Simulation summary

At the r²SCAN level, Ba12Ni2Sn5 in P-6 shows a formation energy of -0.53 eV/atom.
According to r²SCAN, LaRu2Al2 in I4/mmm has a density of 6.86 g/cm³, a cohesive energy of 5.24 eV/atom and a states at Fermi level of 0.565 per eV per atom.
At the r2SCAN+U level, ordered MnBr0.5Cl1.5 in P21 shows a volume of 23.9 Å³/atom.
According to r²SCAN, VMnSi in Pnma has a density of 5.83 g/cm³, an energy above competing phases of 39 meV/atom, a cohesive energy of 4.63 eV/atom and a states at Fermi level of 0.33 per eV per atom.
According to GGA-PBE, AgBi3Te3S2 in C2/m has a magnetic moment of 0.00 μB/atom.
According to r²SCAN, ZnSi(OH)6 in R3 has a calculated least direct gap of 5.43 eV.
According to r²SCAN, K2Li3AsTe in R-3m has a density of 2.17 g/cm³, an energy above competing phases of 410 meV/atom and a cohesive energy of 2.24 eV/atom.
At the r2SCAN+D4 level, PI4Cl3 in P-1 shows a lattice energy of 103.0 kJ/mol.
According to r²SCAN, Ni2RuSe6 in Pca21 has a density of 7.07 g/cm³, an energy above competing phases of 5 meV/atom, a cohesive energy of 3.81 eV/atom and a states at Fermi level of 0.02 per eV per atom.
According to HSE, KV(SO4)2 in R-3 has a calculated band gap of 3.35 eV.
According to r²SCAN, TiCrBe4 in P-3m1 has a shear modulus of 136 GPa and a Young's modulus of 296 GPa.
At the r2SCAN+rVV10 level, CsCaAu3Bi2 in P-3m1 shows a shear modulus of 7.6 GPa and a Young's modulus of 19.9 GPa.
According to r2SCAN+rVV10, Y3RhTe4 in Amm2 has a bulk modulus of 46 GPa.
At the GGA-PBE level, PrFe4B4 in P42/n (remark: 4f moments left out) shows a largest atomic moment of 0.17 μB, a magnetisation of 0.08 T, a size of the spin polarisation at Fermi level of 56 % and a lead of parallel spins over the best other order of 1 meV per magnetic atom.
As measured, Na2SrSn4 (C2/c) has a volume of 30.15 Å³/atom (293 K, diffraction). At the GGA-PBE level, Na2SrSn4 in C2/c shows a volume of 30.9 Å³/atom.
When In2Se3 (P61) is measured, the band gap is 2.0 eV (γ, approximate). At the DD-r2SCANH with spin-orbit coupling level, γ-indium sesquiselenide shows a calculated band gap of 2.25 eV.
According to r²SCAN, Na2FeO(PO4) in Pbcn has a volume of 11.8 Å³/atom.
As measured, TlSbS2 (P-1) has a density of 5.79 g/cm³ (weissbergite). According to r²SCAN, weissbergite (thallium antimony disulfide) in P-1 has a density of 5.79 g/cm³, an energy above competing phases of -28 meV/atom and a cohesive energy of 3.05 eV/atom.
At the r²SCAN level, Rb2HgF4 in I4/mmm shows a volume of 20.6 Å³/atom.
At the r2SCAN fit to orders, Monte Carlo level, ZnCoGeS4 in I-42m (transition: Néel) shows a Néel temperature by the fit to orders of 168 K.
At the r²SCAN level, Cr2SbO6 in P-31c shows a volume of 10.2 Å³/atom.
At the HSE level, Ba2ScPaO6 in Fm-3m shows a calculated band gap of 5.41 eV.
According to r2SCAN+rVV10, Rb2ZrBr6 in I4/m has a formation energy of -1.86 eV/atom.
At the r2SCAN+rVV10 level, FeSn3O3N in Imm2 shows a volume of 15.2 Å³/atom.